Calculated properties

HSE06 gives Al₄P₂AsSb [Pmm2] (-3% biaxial strain in the (010) plane, other dimensions held) a calculated lowest direct bandgap of 0.941 eV.
AM05 gives Al₅InAs₆ [P3m1] (+1.2% shear strain between [1-100] and [11-20]) a calculated lowest direct bandgap of 1.089 eV.
AM05 gives Sn2HfZrO6 [P4/mmm] a calculated lowest direct bandgap of 1.746 eV.
PBEsol gives a sheet of Hf2ZrS4Se2 (+3.2% uniaxial strain along a shortest lattice vector) a calculated lowest direct bandgap of 1.084 eV.
GW (G₀W₀@PBE) gives ilmenite-type NbNaO₃ [R3̄] a calculated lowest direct bandgap of 6.064 eV. Measurements on NbNaO3 (Pbcm) find a smallest direct gap of 4.45 eV (295 K, spectroscopic ellipsometry).
GW (G₀W₀@PBE) predicts that β-GaSe [P6₃/mmc] (+2.4% biaxial strain in the (0001) plane) (remark: doubtful: the result may have an error that comes from the set-up or the analysis) has a calculated lowest direct bandgap of 1.043 eV. In experiments on unstrained GaSe (P63/mmc), the smallest direct gap is 1.97 eV (powder, diffuse reflectance).
PBE gives cubic double perovskite Sr₂MgTeO₆ a calculated lowest direct bandgap of 2.237 eV.
HSE06 predicts that monoclinic NaOH [P2₁/m] (-2% biaxial strain in the (001) plane) has a calculated lowest direct bandgap of 4.932 eV.